DFT results

When Rh₅Co in P3̄m1, No. 164 is calculated with DFT (PBEsol), the volume is 13.1 Å³ per atom. We ran PET-OMat-S (machine-learned potential) on MgNi₅Sn in P4/mmm, No. 123 and found that its volume is 13.7 Å³ per atom. When Ba₅AuZn₄ in P4/mmm, No. 123 (ε_[100] = +1.5%, uniaxial) is calculated with DFT (PBEsol), the volume is 31.5 Å³ per atom. We ran r2SCAN meta-GGA on Sc₃Ag₃VSe₈ in R3̄m, No. 166 and found that its volume is 22.7 Å³ per atom. When FePd₆Pt in P4/mmm, No. 123 is calculated with DFT (PBEsol), the volume is 14.3 Å³ per atom. When In₄AlN₄Sb in R3m, No. 160 (-2% (0001) biaxial strain) is calculated with DFT (PBEsol), the volume is 16.6 Å³ per atom. We ran DFT (PBEsol) on Lu4AlSiNO8 in P21/c and found that its volume is 12.7 Å³ per atom. When TiRuSi in Pnma, No. 62 (ε_[010] = +1%, uniaxial) is calculated with HSE06 hybrid DFT, the volume is 14.3 Å³ per atom. Measurements on unstrained TiRuSi (Ima2) find a volume of 14.16 Å³/atom (diffraction). We ran r2SCAN meta-GGA on PbCd₂ZnSe₄ in Cm, No. 8 (+0.8% (010) biaxial strain) and found that its volume is 29.1 Å³ per atom. When Ba₂Cu₄Sn₃Bi in P4̄m2, No. 115 (+1% (100) biaxial strain) is calculated with r2SCAN meta-GGA, the volume is 24.4 Å³ per atom. We ran DFT (PBEsol) on 4H-Ge in P6₃/mmc, No. 194 (ε_[0001] = +2%, uniaxial) and found that its volume is 23.1 Å³ per atom. As measured, unstrained Ge (Fd-3m) has a volume of 22.64 Å³/atom (298 K, diffraction). When ordered Sn₀.₅Ge₀.₅Se₀.₂₅Te₀.₇₅ in Cm, No. 8 is calculated with PET-MAD-S 1.6 (machine-learned potential), the volume is 29.8 Å³ per atom.